Calculated properties

At the SevenNet-0+D3(BJ) (machine-learned potential) level, B2S2O9 [C2] (+0.5% biaxial strain in the (001) plane) shows a cell volume per atom of 11 Å3/atom. According to r2SCAN, PbZn4Te5 [R-3m, rhombohedral] (pressurized to 4 GPa) has a ΔV/V of -5.993 %. According to HSE12, KScTe2 [R-3m, rhombohedral] has a calculated band gap of 1.9 eV. At the DD-RSH-CAM level, BaSrCrNbO6 [F-43m] (spins ferromagnetic) shows a highest spin moment of any atom of 2.901 μB. According to PBEsol, chalcopyrite CdGeP2 [I-42d] (+2.4% biaxial strain in the (110) plane, other dimensions held) has an onset of the high-absorption region (α ≥ 10/μm) of 1.565 eV, a power reflection coefficient at 589 nm of 42.68 %, an index of refraction n for 589 nm light of 3.832, an extinction coefficient k at 589 nm of 1.842, an index of refraction n for 193 nm light of 1.224 and an extinction coefficient k at 193 nm of 2.441. Experiment gives unstrained CdGeP2 (chalcopyrite, I-42d) a refractive index of 3.15 (at 10600 nm). At the PBEsol level, Zn4MnSe4Te [I-4, tetragonal] shows a bulk modulus of 60 GPa. At the rVV10 level, ZrSnSe2Te2 [P2/m, monoclinic] (lattice fixed to that of TiSnSe2Te2) shows a mean NN distance of 2.808 angstrom and a mean bond length between the Zr site and its 6 nearest neighbours of 2.773 angstrom. At the OFR2 level, LaZn2GeSb [P4/nmm, tetragonal] shows a density of states N(E) averaged over approximately E_F ± 0.2 eV of 0.388 states/eV per atom. According to DSH, strontium zincate [R-3m, rhombohedral] (+1% biaxial strain parallel to (10-10)) has a calculated minimum direct band gap of 5.802 eV. Experimentally, SrZnO2 (Pnma) has a band gap of 3.95 eV (nanostructure, optical absorption edge). According to r2SCAN, Ti3FeTe6 [R-3, rhombohedral] has a density of states N(E) averaged over approximately E_F ± 0.2 eV of 0.646 states/eV per atom. At the rMS-RPBEl level, Pt4GeTe5 [R-3m] (remark: doubtful: it includes the strain energy of another functional's geometry) shows a ΔE_f of -0.2 eV per atom. According to PBEsol, CaPd3Si2 [P6/mmm, hexagonal] has a frequency of the lowest Γ-point optical mode (negative values denote imaginary frequencies) of 64.08 1/cm. According to r2SCAN+rVV10, 3R graphite (carbon) (-1% strain applied along the [0001] axis) has a power reflection coefficient at 589 nm of 27.55 %, an index of refraction n for 589 nm light of 2.538, an extinction coefficient k at 589 nm of 1.222, an index of refraction n for 193 nm light of 0.835 and an extinction coefficient k at 193 nm of 0.641. As measured, unstrained C (phase not stated) has a refractive index of 2.42 (at 589 nm, coordination 4). According to HSE06+D3, C24H15F6O8PS8 [P-1] has a calculated minimum direct band gap of 0.359 eV. According to r2SCAN+D3(BJ), NbMo3S2Se6 [P-6m2, hexagonal] has a density of states N(E) averaged over approximately E_F ± 0.4 eV of 0.188 states/eV per atom. At the rev-vdW-DF2 level, trinickel tetraselenide [R-3m, rhombohedral] shows a cell volume per atom of 17 Å3/atom. In the lab, Ni3Se4 (C2/m) shows a volume of 16.79 Å³/atom (diffraction).